Computed values

SnGeBi2Te5 [R3m] | r²SCAN+rVV10 (remark: without LO-TO splitting) | maximum zone-center phonon frequency (no LO-TO splitting) 175 cm^-1
CdZn4S4Se [Imm2] | optPBE-vdW | calculated minimum direct band gap 1.376 eV
SrCaSn2N4 [P4mm] | DFT (PBEsol) | ΔEf -0.36 eV atom⁻¹
lithium gallium telluride (LiGaTe2) [R-3m] | DFT (PBEsol) | bulk modulus B 38 GPa
LiSi [P3m1] | vdW-DF-cx | ΔEf -0.07 eV atom⁻¹ [expt.: LiSi (I41/a): formation enthalpy -37 kJ/mol, or -0.19 eV per atom (at 298 K, from hydrogen sorption equilibria)]
V3C2Si [P63/mmc] | hybrid DFT (HSE06) | minimum optical phonon frequency ω_min at the Γ point (imaginary modes negative) 89.64 cm^-1
europium disilicide (EuSi2) [P6/mmm] | DFT (r2SCAN) (remark: not the ground state) | volume per atom 20.4 Å³ per atom [expt.: volume 21.24 Å³/atom (diffraction)]
Cu4Zn2Sn2SeS7 [Pm] | DFT (PBEsol) | Voigt–Reuss–Hill shear modulus 30.06 GPa | E_VRH 79.80 GPa | maximum zone-centre vibrational frequency of the computational cell 344.0 cm^-1 | mixing enthalpy with respect to Pmn21 Cu2ZnSnS4 and Pmn21 Cu2ZnSnSe4 2.820 meV atom⁻¹ | Voigt-Reuss-Hill Poisson ratio ν_VRH 0.327 | longitudinal sound speed in the polycrystalline material 4.911 km/s
Cs2BrIF2 [I4mm] | DFT (r2SCAN) | volume per atom 32.9 Å³ per atom
α-PbO2-type germania [Pbcn] | PET-OMAD-S (machine-learned potential) | volume per atom 9.2 Å³ per atom [expt.: GeO2 (P42/mnm): volume 9.23 Å³/atom (diffraction)]
MgAgCl3 [R-3], +3% biaxial strain in the (0001) plane | DFT (PBEsol) | volume per atom 22.4 Å³ per atom
WSeTe [C2/m], -1% biaxial strain in the (100) plane | HSE06+D3(BJ) | density of states within about 0.2 eV of the Fermi energy 0.175 states/eV per atom | E_strain 2.916 meV atom⁻¹ | mean in-plane stress σ∥ (positive = tensile) -2.179 GPa
CaTaNO2 [I4/mcm] | DFT (PBEsol) | volume per atom 12.0 Å³ per atom
Ti2V3Fe [R-3m] | MACE-MPA-0 (machine-learned potential) (remark: doubtful: it relaxed to a cell whose proportions differ from the given one's by over 8%) | ΔEf -0.11 eV atom⁻¹
Hg5S2Se2Te [R3m] | Stillinger-Weber (force field) | Voigt–Reuss–Hill shear modulus 18.17 GPa | E_VRH 48.99 GPa | elastic modulus C11 76.90 GPa | elastic modulus C12 42.46 GPa | elastic modulus C13 40.03 GPa | elastic modulus C33 86.77 GPa
ordered In0.25Al0.75Sb [Pmm2] | hybrid DFT (HSE06) | density ρ 4.625 g/cm^3 | average nearest-neighbor distance 2.687 Å | a 4.427 Å | b-axis length 8.857 Å | lattice constant c 6.253 Å | Sb-site bond length averaged over the 4 nearest neighbours 2.711 Å
AuCu2In [P4/mmm] | DFT (PBEsol) | ΔEf -0.07 eV atom⁻¹
rock-salt barium telluride, +3% biaxial strain in the (110) plane, other dimensions held | GW (G0W0 from PBE) | calculated Eg 2.62 eV
zinc orthostannate (Zn2SnO4) [I41/amd], at 9 GPa | DFT (PBEsol) | volume per atom 10.1 Å³ per atom
Ni3Pb [Pm-3m], on the lattice of Pt3Pb | DFT (r2SCAN) | average nearest-neighbor distance 2.894 Å | Ni-site bond length averaged over the 12 nearest neighbours 2.894 Å
MoVIr2 [P4/mmm] | optB88-vdW | ΔEf -0.39 eV atom⁻¹
chalcopyrite silver thiogallate [I-42d], +1.2% uniaxial strain along [110] | DFT (PBEsol) | minimum optical phonon frequency ω_min at the Γ point (imaginary modes negative) 34.30 cm^-1
BaIn2O4 [I41/amd] | HISS+SOC | calculated Eg 3.92 eV [expt.: BaIn2O4 (monoclinic, P21/c): band gap 2.8 eV (powder, diffuse reflectance)]
rock-salt InSe [Fm-3m] | r²SCAN+D4 | ΔEf -0.56 eV atom⁻¹ [expt.: InSe (phase not stated): formation enthalpy -118 kJ/mol, or -0.6115 eV/atom (powder, 298.15 K, uncertainty 13 kJ/mol, auxiliary data not documented, oxygen combustion calorimetry)]